Computed values

[PBEsol] ordered In0.25Ga0.75As0.75Sb0.25 [Cm] (remark: without LO-TO splitting): highest-frequency Γ mode without LO–TO splitting = 259 cm^-1
[r2SCAN] Hg2Te3Zn [Imm2], (010) surface plane, t_film = 6.9 Å: mean nearest-neighbour distance = 2.703 Å, geometric slab thickness excluding atomic radii = 4.690 Å, minimum interatomic distance = 2.652 Å
[PBEsol] ordered Hf0.25Zr0.5Ti0.25O2 [I-42m]: total (electronic + ionic) dielectric constant = 38.4
[HSE06@PBE] M'-YTaO4 [P2/c], (010) surface, 16.3 Å film: IP = 8.84 eV
[PBEsol] Cu (copper), (110) surface plane, t_film = 6.3 Å: surface energy γ = 1.88 J/m^2 [experiment: Cu (Fm-3m): mean surface energy 1.72 J/m² (at melting point)]
[MACE-MPA-0 (machine-learned potential)] Fe3Sn [Fm-3m] (remark: without LO-TO splitting): highest-frequency Γ mode without LO–TO splitting = 225 cm^-1
[PBE] GeSi3C3Sn [P3m1], neutral C vacancy (site 1 of 3), 32-atom cell: N(E) within ~0.4 eV of EF = 0.123 states/eV per atom
[PBEsol] Ba2CuHgO4 [P4/mmm], neutral O vacancy defect (Vac_O) (5-fold site), 32-atom supercell: avg. 1NN radial relaxation around the defect (+ outward, − inward) = -0.113 Å, max. displacement of host atoms = 0.146 Å
[MS2] rock-salt LiCl [Fm-3m], (110) surface, 5.4 Å film: calculated Eg = 5.12 eV [experiment: bulk LiCl (rock salt, Fm-3m): band gap 9.4 eV (mostly low-temperature values)]
[PBEsol] β-strontium disilicide: formation energy = -0.42 eV atom⁻¹ [experiment: formation enthalpy -120.9 kJ/mol (298 K, Knudsen effusion mass spectrometry and weight loss)]
[LDA] PtPdTe4 [P21/c], neutral Pd-on-Pt antisite, 24-atom cell, from the pure elements (remark: doubtful: it includes the strain energy of another functional's geometry): formation energy E_f = -0.24 eV
[HSE06] ilmenite-type magnesium metastannate, (11-20) surface plane, t_film = 5.3 Å: electron affinity χ = 4.42 eV